Simulation summary

Heusler LiAg2Sn in Fm-3m, No. 225 by DFT (PBE) -> average volume per atom 18.7 Å^3/atom; vs lab value: volume 17.90 Å³/atom (293 K, diffraction)
ZnTe in F-43m, No. 216, +0.75% biaxial strain in the (001) plane by DFT (PBE) -> average volume per atom 29.7 Å^3/atom; vs lab value: unstrained ZnTe (F-43m): volume 28.08 Å³/atom (diffraction)
GeHfO4 in Cmmm, No. 65 by DFT (PBE) -> mh* (harmonic average over directions) 1.718 m₀, shear modulus (VRH average) 110.2 GPa, isotropic Young's modulus in the Voigt–Reuss–Hill (VRH) scheme 281.0 GPa, ν_VRH 0.274, isotropic aggregate VP 6.767 km s⁻¹
GaP, sheet, on the lattice of InP by DFT (PBEsol) -> density of states at the Fermi level 0.381 states/eV per atom
InAlO3 in R-3, No. 148 by MACE-MPA-0 (machine-learned potential) -> formation energy per atom -2.39 eV/atom
ScCu4In3O8 in C2/m, No. 12 by MACE-MPA-0 (machine-learned potential) -> bulk modulus K 113 GPa
TiCu in P-6m2, No. 187 by DFT (r2SCAN) -> formation energy per atom 0.15 eV/atom; vs lab value: TiCu (P4/nmm): formation enthalpy -22.25 kJ/mol (calorimetry)
PbSiGe2 in Pmm2, No. 25, +2.25% shear strain between [100] and [001] by DFT (LDA) -> density of states within about 0.2 eV of the Fermi energy 0.046 states/eV per atom, strain energy per atom 1.925 meV atom⁻¹, τ 1.113 GPa
Mg6SnAs in Amm2, No. 38 by PET-OMat-S (machine-learned potential) -> lowest zone-center optical phonon frequency (negative if imaginary) 46.57 1/cm
2H-SiC in P6_3mc, No. 186, started as wurtzite by revPBE -> single-crystal elastic constant C33 536.8 GPa, single-crystal elastic constant C44 156.6 GPa, E − E(P63mc) 5.29 meV atom⁻¹
ordered Pt2Ge1.5Si1.5 in P-6m2, No. 187, on the lattice of Pt4Sn3Si3 by vdW-DF-C09 -> density of states within about 0.2 eV of the Fermi energy 0.416 states/eV per atom
SnGe2Se3 in Cm by HSEsol -> calculated E_gap 0.41 eV
wurtzite BN, +1% biaxial strain in the (0001) plane by PET-MAD-S 1.6 (machine-learned potential) -> average volume per atom 6.0 Å^3/atom; vs lab value: unstrained BN (F-43m): volume 5.91 Å³/atom (diffraction)
InGa5N6 in P3m1, No. 156 by DFT (PBEsol) -> electron effective mass m* 0.13 m₀
Ga5AlN6 in P31m, No. 157 by DFT (LDA) -> calculated E_gap 2.37 eV
infinite-layer CaFeO2 in P4/mmm, No. 123, on the lattice of CaCuO2 by PET-OMat-S (machine-learned potential) -> shear modulus (VRH average) 64.36 GPa, isotropic Young's modulus in the Voigt–Reuss–Hill (VRH) scheme 163.0 GPa, single-crystal elastic constant C11 241.6 GPa, single-crystal elastic constant C12 62.28 GPa, single-crystal elastic constant C13 65.95 GPa, single-crystal elastic constant C33 182.1 GPa